Na4Sn4(C2O4)3F6 (P-1): theory against experiment

Volume. Calculations give 13.81 Å³/atom with DFT (r2SCAN). Experiment gives 14.02 Å³/atom (302 K, diffraction) and 13.95 Å³/atom (293 K, diffraction).